First-principles data

revPBE+D3 gives delafossite CuFeO2 in R-3m a lattice parameter along the a axis of 3.020 Å and a unit cell dimension c of 17.250 Å. As measured, it has a = 3.03, c = 17.09 Å (delafossite). r²SCAN+D3 gives defect chalcopyrite CdGa2S4 in I-4 a lattice parameter along the a axis of 5.555 Å and a unit cell dimension c of 10.142 Å. As measured, CdGa2S4 (I-4) has a = 5.577, c = 10.08 Å (thiogallate). revPBE+D3 gives RbTi2(PO4)3 in R-3c a lattice parameter along the a axis of 8.344 Å and a unit cell dimension c of 23.912 Å. In experiments on RbTi2(PO4)3 (R-3c), a = 8.35, c = 23.43 Å (rhombohedral). vdW-DF3-opt2 gives cubic BaF2 in Fm-3m a lattice parameter along the a axis of 6.175 Å. When it is measured, a = 6.194 Å (CaF2 type, powder, 300 K, X-ray diffraction). SCAN gives antifluorite Li2Te in Fm-3m a lattice parameter along the a axis of 6.516 Å. Experiment gives Li2Te (Fm-3m) a = 6.5 Å (fluorite, X-ray diffraction). LAK predicts that tetragonal CuInTe2 in I-42d has a lattice parameter along the a axis of 6.367 Å and a unit cell dimension c of 12.738 Å. In experiments on CuInTe2 (I-42d), a = 6.179, c = 12.36 Å (tetragonal). BEEF-vdW gives monoclinic Na2B8O13 in P2_1/c a lattice parameter along the a axis of 8.560 Å, a b of 18.023 Å, a unit cell dimension c of 6.624 Å and a lattice angle β of 94.10 degrees. PBEsol predicts that AlB2-type UB2 has a lattice parameter along the a axis of 3.055 Å and a unit cell dimension c of 3.979 Å. As measured, it has a = 3.14, c = 4 Å (AlB2 type). PBE gives orthorhombic CaTaO2N in Pmc2_1 a lattice parameter along the a axis of 7.840 Å, a b of 5.599 Å and a unit cell dimension c of 5.716 Å. HSE06 gives β-FeSO4 a lattice parameter along the a axis of 8.728 Å, a b of 6.858 Å and a unit cell dimension c of 4.836 Å. Experiment gives FeSO4 (Pnma) a = 8.704, b = 6.801, c = 4.787 Å (293 K, diffraction, on the paper's own axes). MS2 gives orthorhombic PdSe2 in Pbca a lattice parameter along the a axis of 5.716 Å, a b of 5.859 Å and a unit cell dimension c of 8.201 Å. In experiments on it, a = 5.72, b = 5.8, c = 7.67 Å (diffraction, on the paper's own axes). AM05 gives K2NiF4-type Sr2TiO4 a lattice parameter along the a axis of 3.880 Å and a unit cell dimension c of 12.518 Å. In the lab, it shows a = 3.89, c = 12.7 Å (Ruddlesden-Popper). HSE06 predicts that orthorhombic perovskite LaGaO3 has a lattice parameter along the a axis of 5.515 Å, a b of 7.787 Å and a unit cell dimension c of 5.505 Å. When it is measured, a = 5.492 Å (295 K, diffraction, on the paper's own axes). vdW-DF2 gives delafossite LaCuO2 in R-3m a lattice parameter along the a axis of 3.924 Å and a unit cell dimension c of 17.456 Å. In the lab, it shows a = 3.833, c = 17.092 Å (delafossite). BLYP gives orthorhombic SiS2 in Ibam (remark: it relaxed far from the starting structure) a lattice parameter along the a axis of 10.456 Å, a b of 18.296 Å and a unit cell dimension c of 5.692 Å. Experimentally, it has a = 5.564 Å (structure determination, on the paper's own axes). PBE predicts that L21 Ru2VGe has a lattice parameter along the a axis of 6.027 Å.